orthorhombic Ag2CoSnS4 (Fmm2) | SCAN | total magnetic moment per atom: 0.00 μ_B/atom
orthorhombic ordered GeSe0.75S0.25 (Cmc21) | PET-MAD-S 1.6 (machine-learned potential) (remark: doubtful: it includes the strain energy of another functional's geometry) | formation enthalpy: -0.19 eV atom⁻¹
monoclinic Zr2Nb3C2N3 (Cm), +4.5% axial strain in the [100] direction | DFT-PBEsol | distance from C to its farthest first-shell neighbor: 2.298 Å | strain averaged over the two transverse directions: -1.226 %
ω-Ti | DFT (LDA) | volume: 15.9 Å3/atom; vs measured: Ti (P63/mmc): volume 17.66 Å³/atom (diffraction)
monoclinic Li2CoGeO4 (P2/m) | DFT-PBEsol | min. Ge–1NN distance: 1.876 Å | distance from Ge to its farthest first-shell neighbor: 1.960 Å
monoclinic Ag2PdSn (Pm), -0.5% biaxial strain parallel to (100) | LAK | electronic DOS in a window of about ±0.2 eV centered on the Fermi energy: 0.338 states/eV per atom
Ni6MoSi6 (P6/mmm) | DFT-PBE | D_calc: 6.611 g/cm^3 | mean nearest-neighbor separation: 2.376 Å | unit-cell parameter a: 4.875 Å | lattice constant c: 7.525 Å | mean Ni-site bond distance (CN = 10): 2.420 Å
tetragonal SrCaCo2O4 (I4/mmm), +1.5% biaxial strain parallel to (110) | DFT-PBE | calculated electronic band gap: 0.00 eV
tetragonal WGeSi (I4mm), +1.5% biaxial strain parallel to (001) | SevenNet-l3i5 (machine-learned potential) | energy difference ΔE with respect to the unstrained lattice: 9.570 meV per atom | average in-plane normal stress (+ tensile, − compressive): 6.801 GPa
monoclinic SrV2F8 (C2/m) | DFT-r2SCAN | calculated k-mesh bandgap (can be wider than the actual bandgap, values under 0.1 eV given as 0): 1.39 eV
cubic MgSc2S4 (Fd-3m), I-42d starting geometry | DFT-PBEsol (remark: without LO-TO splitting) | maximum zone-center phonon frequency (no LO-TO splitting): 364 cm^-1
rhombohedral ScBi2AlO6 (R3) | MACE-MPA-0 (machine-learned potential) (remark: doubtful: it relaxed to a cell whose proportions differ from the given one's by over 8%) | volume: 17.7 Å3/atom
orthorhombic RuCo5 (Amm2), +3% biaxial strain parallel to (100) | DFT-PBEsol | electronic DOS in a window of about ±0.2 eV centered on the Fermi energy: 1.152 states/eV per atom | spin polarisation near the Fermi level: -14.24 % | maximum site-projected spin moment: 1.694 μ_B | average in-plane normal stress (+ tensile, − compressive): 13.17 GPa
rhombohedral NbZrC2 (R-3m), lattice fixed to that of HfZrC2 | DFT-PBE | electronic DOS in a window of about ±0.2 eV centered on the Fermi energy: 0.343 states/eV per atom | avg. Fermi velocity v_F: 5.962 10⁵ m/s | directionally averaged bare plasma frequency: 5.266 eV | free-carrier plasma energy in the ab plane: 5.120 eV | intraband plasma energy for polarisation parallel to the c axis: 5.547 eV | direction-averaged ρλ: 11.38 10⁻¹⁶ Ω m²
trigonal CaSnPbCl6 (P312), +2.4% biaxial strain parallel to (0001) | revTPSS | average electron effective mass: 0.72 m₀
rhombohedral CoPt2Cu2 (R3m), -1.5% axial strain in the [11-20] direction | DFT-PBEsol | lattice constant c: 31.69 Å | D_calc: 14.88 g/cm^3 | mean nearest-neighbor separation: 2.563 Å | min. Pt–1NN distance: 2.596 Å | distance from Pt to its farthest first-shell neighbor: 2.665 Å | strain averaged over the two transverse directions: 0.457 %
Ca2TiSiO6 (P4/mmm), -2.25% uniaxial strain along [001] | DFT-PBE | unit-cell parameter a: 5.287 Å | lattice constant c: 3.727 Å | D_calc: 4.018 g/cm^3 | mean nearest-neighbor separation: 1.978 Å | min. Si–1NN distance: 1.782 Å | distance from Si to its farthest first-shell neighbor: 1.863 Å
tetragonal Li4AsH (I41/a), -1.5% axial strain in the [001] direction | r2SCAN+D3(BJ)-ATM | volume: 14.6 Å3/atom
orthorhombic Mg2Zn2TeSe3 (Fmm2) | DFT-PBE | formation enthalpy: -0.88 eV atom⁻¹
W2MoS9 (Cmmm), at 3 GPa | DFT-PBE | unit-cell parameter a: 8.985 Å | unit-cell parameter b: 15.55 Å | lattice constant c: 4.622 Å | D_calc: 3.867 g/cm^3 | mean nearest-neighbor separation: 2.319 Å | min. S–1NN distance: 2.311 Å
hexagonal NbMnFe4 (P-6m2) | PET-OMat-S (machine-learned potential) | c44: 49.52 GPa
orthorhombic SrCaAsI (Pmm2) | DFT (LDA) | hole eff. mass (directional harmonic avg.): 0.831 m₀
orthorhombic ordered Ge0.5Si0.5O2 (Cmmm), +1% biaxial strain parallel to (001) | DFT (LDA) | volume: 8.6 Å3/atom
hexagonal WSTe (P-6m2), +1.2% axial strain in the [11-20] direction | SCAN (remark: doubtful: it includes the strain energy of another functional's geometry) | energy difference ΔE with respect to the unstrained lattice: -0.313 meV per atom